DFT results

[HSE12s] Fe₂PtPdNi₂ in P4/mmm: calculated band gap = 0.00 eV
[HSE] perovskite YRuO₃(001) surface, thickness t = 7.7 Å (remark: doubtful): calculated band gap = 0.79 eV; vs measured: bulk YRuO3 (Pnma): band gap = 0.07 eV (temperature dependence of resistivity)
[LDA] NbGeAs in P4/nmm: calculated band gap = 0.00 eV
[GGA-PBEsol] CdZnGe₂O₆(001) surface in C2/c, thickness t = 5.3 Å: calculated band gap = 1.03 eV
[HSE] Y8ZnAl2 in C2/m, (100) surface, 8.8 Å film: calculated band gap = 0.00 eV
[r²SCAN] Hf₂CrN₃ in I4/mmm: calculated band gap = 0.00 eV
[HSE] Na2Li2PbSb2 in R-3m, (10-11) surface, 8.4 Å film: calculated band gap = 0.85 eV
[HSE12s] Zn₄O₃S in I-42m: calculated band gap = 2.65 eV
[GGA-PBEsol] CaLa₂Cu₂O₆(101) surface in I4/mmm, thickness t = 7.4 Å: calculated band gap = 0.00 eV
[PBEsol+DMFT] Ti₂F₃Br₃ in Amm2: calculated band gap = 0.00 eV
[GGA-PBEsol] In₄GaP₃As₂(100) surface in Imm2, thickness t = 8.3 Å: calculated band gap = 1.14 eV
[HSE] Ni₄Au₂CuAgPb₈ in C2/m: calculated band gap = 0.00 eV
[HSEsol] wurtzite magnesium sulphide: calculated band gap = 4.38 eV
[r²SCAN] MgRuNiGa(110) surface in F-43m, thickness t = 10.5 Å: calculated band gap = 0.00 eV
[HSEsol] Hf₂ZrS₄Se₂ in C2, isolated sheet, 2-layer slab: calculated band gap = 1.59 eV
[r²SCAN] GeSi₈C in R3m: calculated band gap = 0.00 eV